Simulation summary

When HfZr<sub>3</sub>Pb<sub>2</sub>As<sub>2</sub> (P3m1, No. 156) (same cell size and shape as HfZr<sub>3</sub>Sb<sub>2</sub>As<sub>2</sub>) is calculated with SevenNet-0 (machine-learned potential), the VRH shear modulus G is 27.14 GPa, the polycrystalline Young's modulus (Hill) is 75.44 GPa, the elastic constant C<sub>11</sub> is 126.1 GPa, the elastic constant C<sub>12</sub> is 102.0 GPa, the elastic constant C<sub>13</sub> is 106.4 GPa and the elastic constant C<sub>33</sub> is 158.4 GPa.
When mercury dibromide (Cmc2<sub>1</sub>, No. 36) (pressure: 4.5 GPa) is calculated with optB88-vdW (remark: without LO-TO splitting), the highest phonon wavenumber at q = 0 (without LO–TO splitting) is 186 1/cm.
We ran rVV10 on C4H6N4O3Se2 (P-1) (-0.8% biaxial strain in the (100) plane) and found that its volume is 11.2 A^3/atom.
When MgCdHg<sub>4</sub>Se<sub>2</sub>Te<sub>4</sub> (C2, No. 5) is calculated with HSE06, the calculated band-gap energy is 2.09 eV.
We ran optB88-vdW on Ca2In (Cmc21) (remark: doubtful: it includes the strain energy of another functional's geometry) and found that its energy relative to the P-62m phase is 97.74 meV/atom.
When W<sub>2</sub>CoIr (Pmma, No. 51) (under biaxial strain of -2.25% in the (010) plane, other dimensions fixed) is calculated with r2SCAN, the mean distance to the closest neighbouring atom is 2.608 Å, the shortest Co–neighbor distance in the first coordination shell is 2.579 Å and the largest Co–ligand distance in the first coordination shell is 2.707 Å.
When ZrAl<sub>2</sub>N (Cmmm, No. 65) is calculated with RPA@r²SCAN (remark: doubtful: it includes the strain energy of another functional's geometry), the ΔE<sub>f</sub> is -0.63 eV atom⁻¹.
When Ca2BiSbO6 (R-3) is calculated with HSE06, the ΔE<sub>f</sub> is -2.08 eV atom⁻¹.
When zinc blende manganese monotelluride (biaxial ε<sub>∥</sub> = -0.75%, (111) plane) is calculated with PBEsol, the volume is 30.2 A^3/atom. Experiment gives unstrained MnTe (P63/mmc) a volume of 26.62 Å³/atom (diffraction).
We ran HSE06 on NaIn2LaP2 (P-3m1) (on the lattice of NaLi2LaP2) and found that its average DOS within approximately ±0.2 eV of the Fermi level is 0.287 states/eV per atom.
When LiBi (Pm-3m) is calculated with PBEsol, the ΔE<sub>f</sub> is -0.40 eV atom⁻¹.
When PbP2O6 (P-31m) (at 7.5 GPa) is calculated with PBEsol, the wavenumber of the lowest-lying optical phonon at the Brillouin zone centre (negative if imaginary) is 108.0 1/cm, the mean clamped-ion dielectric constant is 4.064, the static refractive index n(0) averaged over directions is 2.016 and the Δn (n<sub>e</sub> − n<sub>o</sub>) is 0.091. Experiment gives PbP2O6 (amorphous) at ambient pressure a refractive index of 1.772 (at 546.1 nm).
When silver thioaluminate (R3m, No. 160) is calculated with HSE06, the volume is 18.5 A^3/atom. As measured, AgAlS2 (P3m1) has a volume of 18.14 Å³/atom (diffraction).
We ran HSE06 on NiSiS (Pca2<sub>1</sub>, No. 29) and found that its electron effective mass is 0.92 m0.
We ran r2SCAN on MnTcF<sub>6</sub> (Fm-3m, No. 225) (ferromagnetic order) (remark: doubtful) and found that its hole eff. mass (directional harmonic avg.) is 1.222 m0.
When MgMnCu4Cd2 (P4/mmm) is calculated with r2SCAN, the optical reflectivity at a wavelength of 589 nm is 77.18 %, the refractive index at 589 nm is 1.265, the extinction coefficient at 589 nm is 4.127, the refractive index at 193 nm is 0.800 and the extinction coefficient at 193 nm is 1.705.